Ag2B (space group P63/mmc); SevenNet-0 (machine-learned potential); volume: 14.9 Å3/atom
In2AgZn (space group P4mm); PET-MAD-S 1.6 (machine-learned potential); volume: 20.5 Å3/atom
rhombohedral PtTe (platinum telluride) (space group R-3m), (0001) biaxial strain, ε = -0.8%; rVV10; volume: 24.3 Å3/atom; vs measured: unstrained PtTe (R-3m): volume = 22.65 Å³/atom (diffraction)
tetragonal BaPt2As (barium platinum arsenide) (space group I-42d); optB88-vdW; volume: 28.1 Å3/atom
rhombohedral YScIn2N4 (yttrium scandium indium nitride) (space group R3m), under uniaxial strain of -1% in the [0001] direction; PBEsol; volume: 12.6 Å3/atom
MgAgSn2 (space group P4/mmm); PBEsol; volume: 22.0 Å3/atom
rhombohedral ordered Mg0.4Zn0.6S0.6Se0.4 (space group R3m); r²SCAN; volume: 22.1 Å3/atom
monoclinic Cd2SnO4 (cadmium tin oxide) (space group C2/m); PBEsol; volume: 13.4 Å3/atom; vs measured: Cd2SnO4 (Pbam): volume = 12.51 Å³/atom (diffraction)